Simulation summary

## In13Ge2B2As15S64 (P1)
r²SCAN+rVV10 results
energy above competing phases: 94 meV/atom
cohesive energy: 3.39 eV/atom

## RuBa6Sb2(111) slab (Fm-3m)
r²SCAN+rVV10 results
surface energy: 0.4 J/m2

## Al16In15TcSb31Te (Cm)
r²SCAN+rVV10 results
shear modulus: 25 GPa
Young's modulus: 64 GPa

## W11Y8O46 (P2)
r²SCAN+U results
remark: the magnetic order is undecided
largest atomic moment: 0.84 μB
magnetisation: 0.03 T
lead of parallel spins over the best other order: 0.0 meV per magnetic atom

## dimorphite (tetraarsenic trisulfide)
r²SCAN+rVV10 results
volume: 26 Å³/atom
lab value: volume = 26.08 Å³/atom (diffraction)

## MnSO7Se (P-3)
r²SCAN+rVV10 results
density: 3.77 g/cm³
energy above competing phases: 47 meV/atom
cohesive energy: 4.26 eV/atom

## FeSi-type osmium monosilicide(100) slab
r²SCAN results
remark: on (100), next to Os
barrier to splitting gaseous CH4 in r2SCAN: 0.06 eV
barrier to splitting adsorbed CH4 in r2SCAN: 0.35 eV
transition-state energy for splitting CH4 in r2SCAN: 0.06 eV
energy of CH4's fragments side by side in r2SCAN: -0.24 eV

## CuW7C8 (Fm-3m), treated as non-magnetic
r²SCAN results
density: 14.59 g/cm³
cohesive energy: 7.17 eV/atom
states at Fermi level: 0.346 per eV per atom